Computed values

| Formula | Symmetry | Case | Method | Remark | Result | lab value |
|---|---|---|---|---|---|---|
| BaCuGe3 | I4mm | at the lattice parameters of BaAuGe3 | HSE12 | without LO-TO splitting | highest optical phonon frequency at Γ 206 cm^-1 | - |
| In4Al2AsPSb4 | C2 | - | SevenNet-l3i5 (machine-learned potential) | without LO-TO splitting | highest optical phonon frequency at Γ 346 cm^-1 | - |
| Ti6Nb3NiPd2 | Cmmm | - | DFT (LDA) | doubtful: it includes the strain energy of another functional's geometry | mixing energy relative to Ti2NbPd and Ti2NbNi in the P4/mmm structure 7.677 meV atom⁻¹ | - |
| Nb4SnC2P | P-6m2 | - | SCAN | - | computed energy gap 0.00 eV | - |
| Ba2ScRuO6 | R-3m | at the lattice parameters of Ba2LaRuO6 | MGGAC | - | maximum atom-resolved spin moment 2.164 μ_B | unstrained Ba2ScRuO6 (Fm-3m): ordered moment 2.04 μB (for Ru, 3 K, neutron powder diffraction) |
| Ba2PtH4 | I4/mmm | - | PET-OMAD-S (machine-learned potential) | - | single-crystal elastic constant C44 9.57 GPa; isotropic Poisson ratio (VRH) 0.330; longitudinal sound velocity vl (polycrystalline) 2.856 km/s; transverse wave speed cT in a polycrystalline solid 1.438 km/s; θD from elastic constants 187.9 K | - |
| In4Sn4Bi3Sb | P-43m | - | DFT-PBEsol | doubtful: the cell and its end members may not have kept one structure | mixing energy relative to InSnBi and InSnSb in the F-43m structure -0.134 meV atom⁻¹ | - |
| Fr2BaSrF6 | Fm-3m | under biaxial strain of -1% in the (111) plane | DFT-PBEsol | - | computed direct band gap 5.460 eV | - |